Calculated properties

1. HfZr5Se6 in P-62m, #189: r2SCAN atomic volume 22.6 A^3/atom
2. HfCo2Ga in Pm-3m, #221: PBEsol atomic volume 13.3 A^3/atom
3. Ga3In2N4Sb in Cm, #8: r2SCAN atomic volume 15.7 A^3/atom
4. HfWTi3C5 in R3m, #160, P = 4 GPa: PET-MAD-S 1.6 (machine-learned potential) atomic volume 10.5 A^3/atom
5. YInMn2O7 in Imma, #74: HSE06 atomic volume 10.6 A^3/atom
6. InCuO in P21/m, #11, P = 4.5 GPa: r2SCAN atomic volume 15.7 A^3/atom
7. pre-perovskite lead titanate in I4/m, #87, -1.2% [001] uniaxial strain: r2SCAN atomic volume 14.7 A^3/atom; vs experimental value: unstrained PbTiO3 (I4/m): volume 14.65 Å³/atom (293 K, diffraction)
8. Mn2Rh5Cu in I4/mmm, #139, P = 16 GPa: PBEsol (remark: not the ground state) atomic volume 12.2 A^3/atom
9. HgI (mercurous iodide) in I4/mmm, #139, P = 1 GPa: r2SCAN+D3(BJ) atomic volume 34.0 A^3/atom; vs experimental value: HgI (I4/mmm) at ambient pressure: volume 34.92 Å³/atom (150 K, diffraction)
10. AuIn2 in Fm-3m, +1.5% biaxial strain in the (110) plane: r2SCAN atomic volume 24.0 A^3/atom; vs experimental value: unstrained AuIn2 (Fm-3m): volume 22.91 Å³/atom (diffraction)
11. Mg2RuGa in P63/mmc: r2SCAN atomic volume 17.4 A^3/atom
12. Nb in Cccm: HSE06 atomic volume 18.3 A^3/atom; vs experimental value: Nb (Im-3m): volume 18.56 Å³/atom (diffraction)